Simulation summary

With r2SCAN+rVV10, we obtain for PdCs$_{2}$C$_{2}$ [P-3m1] a shear modulus G of 13 GPa and a modulus of elasticity in tension of 35 GPa.

Calculations on the AlV$_{3}$C$_{2}$ (20-21) surface [P6$_{3}$/mmc] with DFT-r2SCAN yield a surface energy per unit area of 2.3 J m-2.

With DFT-r2SCAN, we obtain for PdSc$_{2}$Ge$_{3}$ [P6$_{3}$/mmc] an atomic volume of 18 Å³ per atom.

With DFT-HSE06, we obtain for monoclinic MoY$_{2}$O$_{6}$ a computed E$_{g}$ (direct) of 3.44 eV.

With r2SCAN+rVV10, we obtain for ZnGeSe$_{3}$ [C222] a magnetic moment of 0.0 μB per atom.

With r2SCAN+rVV10, we obtain for SnZnCs$_{2}$Te$_{4}$ [I-42m] a bulk modulus of 20 GPa.

With DFT-r2SCAN, we obtain for BeHg$_{3}$S$_{4}$ [I-42m] a computed bandgap of 0.8 eV.

With DFT-r2SCAN, we obtain for YCu4Si3 [P4/mmm] (spin-orbit: if heavy) a r2SCAN resistivity of a square wire of width 8 nm at 300 K, including any spin-orbit correction of 21.6 μΩ cm.

Calculations on HoNbO3 [Pca21] with r2SCAN+U yield an atomic volume of 13 Å³ per atom.

With DFT-HSE06, we obtain for Ge2SeS [R3m] a magnetic moment of 0.0 μB per atom.

With DFT-r2SCAN, we obtain for Si$_{2}$Te$_{3}$ (disilicon tritelluride) [R-3m] a hyperbolic bandwidth of 0.15 eV, a C* of 3, a CIE L* of 75, an a* (CIE 1976 L*a*b*) of 0.00, a CIELAB b* of -3 and a lowest of the three principal plasma energies of 3.12 eV.

With r2SCAN+U, we obtain for Ca$_{3}$V$_{2}$O$_{8}$ (calcium orthovanadate) [C2/c] a shear modulus G of 32 GPa and a modulus of elasticity in tension of 85 GPa.

Calculations on Hf3Be4C5 [R-3m] with DFT-r2SCAN yield an intrinsic resistivity at 300 K of 15 μΩ cm.

With DFT-HSE06, we obtain for ZnSnO2 [Pca21] (carriers: electrons) a smallest principal electron effective mass (HSE06) of 0.57 m_e, a largest principal electron effective mass (HSE06) of 1.49 m_e, an assured electron density-of-states effective mass (HSE06) of 0.73 m_e, an electron Fermi-surface complexity factor calculated with the HSE06 hybrid functional of 2.9, an assured HSE06 conduction-band complexity factor of 1.1 and a smallest HSE06 direct gap between the first and second conduction bands near the band edge of 0.06 eV.

Calculations on the CoMnAs (1 1 0) surface [F-43m] with DFT-r2SCAN yield a work function Φ of 4.5 eV.

Calculations on Ir$_{4}$YbGe$_{2}$P$_{10}$ [C2/m] with DFT-HSE06 yield a computed bandgap of 0.1 eV.

With r2SCANh, we obtain for BaTiO$_{3}$ (barium titanium oxide) [Amm2] an atomic volume of 13 Å³ per atom. Experiment gives BaTiO3 (Amm2) a volume of 12.87 Å³/atom (diffraction).

Calculations on LaCa$_{4}$O$_{5}$ [I4/m] with DFT-r2SCAN yield a shear modulus G of 73 GPa and a modulus of elasticity in tension of 182 GPa.

With DFT-r2SCAN, we obtain for GaCu$_{3}$ [Fm-3m] an E$_{f}$ of -0.1 eV/atom.

With r2SCAN, Reuss's bound at 300 K, we obtain for CrBO3 [R-3c] a bulk modulus (Reuss bound) at 300 K calculated with r²SCAN of 199.9 GPa.

With r2SCAN+rVV10, we obtain for Sr(IO$_{3}$)$_{2}$ (strontium iodate) [P2$_{1}$] a bulk modulus of 40 GPa.

Calculations on SnAl$_{2}$Ga$_{2}$O$_{8}$ [C2/m] with DFT-r2SCAN yield a theoretical density of 5.14 g/cm³, a decomposition energy (negative if stable) of 21 meV per atom and a crystal binding energy relative to isolated atoms of 5.47 eV/atom.

With vdW-DF3-opt2, we obtain for Re$_{2}$PdO$_{8}$ [C222$_{1}$] an E$_{f}$ of -1.4 eV/atom.

With r2SCAN+U, we obtain for V$_{2}$CaO$_{4}$ [I4$_{1}$/a] an atomic volume of 12 Å³ per atom. In the lab, V2CaO4 (Pnma) shows a volume of 10.54 Å³/atom (diffraction).

Calculations on LiBa2Mg2Ga5N8 [P2/m] (temperature: 300) with Boltzmann equation in the hybrid HSE06 yield an average lattice thermal conductivity at 300 K from the Boltzmann transport equation (HSE06) of 4.22 W/mK, a mean relative phonon linewidth at 300 K (HSE06) of 1.7 % and a relative weight of the Wigner coherence term in κ$_{lat}$ at 300 K (BTE with the HSE06 hybrid functional) of 8.00 %.

Calculations on ReB$_{3}$ (rhenium triboride) [P6$_{3}$/mmc] with DFT-r2SCAN yield a theoretical density of 10.99 g/cm³, a decomposition energy (negative if stable) of 331 meV per atom, a crystal binding energy relative to isolated atoms of 6.48 eV/atom and a DOS(E$_{F}$) of 0.15 per eV per atom.

With DFT-r2SCAN, we obtain for InCa$_{3}$N [Pm-3m] a magnetic moment of 0.0 μB per atom.

With r2SCAN+U, we obtain for HfMnRbF$_{7}$ [Cmcm] (remark: the magnetic order is undecided) a maximum on-site magnetic moment of 4.31 μB, a J$_{s}$ of 0.00 T and an energy gain of the FM state over the most stable alternative spin configuration of 0.0 meV per magnetic atom.

With DFT-r2SCAN, we obtain for Si$_{13}$As$_{9}$ [C2/m] a theoretical density of 2.98 g/cm³, a decomposition energy (negative if stable) of 30 meV per atom and a crystal binding energy relative to isolated atoms of 4.00 eV/atom.

Calculations on Ti$_{4}$Sc$_{7}$N$_{12}$ [P1] with DFT-r2SCAN yield an E$_{f}$ of -2.0 eV/atom.

With r2SCAN, with independent particles, we obtain for Ga$_{2}$In$_{4}$Sr$_{3}$As$_{6}$ [C2/c] a film k at 365 nm of 2.59 and a thin-film refractive index (n) at λ = 365 nm of 3.86.

With AMSET without the carriers' screening of phonons (r2SCAN's bands fitted to HSE06's, with spin-orbit coupling), we obtain for In$_{2}$TlKTe$_{4}$ [I422] (temperature: 600, bands: hse06, carriers: electrons, doping: 19) an n-type Seebeck coefficient S (10¹⁹ cm⁻³, 600 K, AMSET) of -362 μV/K, an n-type PF_max at 600 K calculated with AMSET of 16.5 μW/(cm K²), a peak n-type thermoelectric power factor S²σ at 600 K along the most favorable axis, from AMSET of 30.3 μW/(cm K²), a ratio of the maximum n-type power factor along the best axis to the worst-axis power factor at the same carrier concentration (AMSET, 600 K) of 3.2 and a peak n-type ZT at 600 K with an assumed lattice thermal conductivity of 0.53.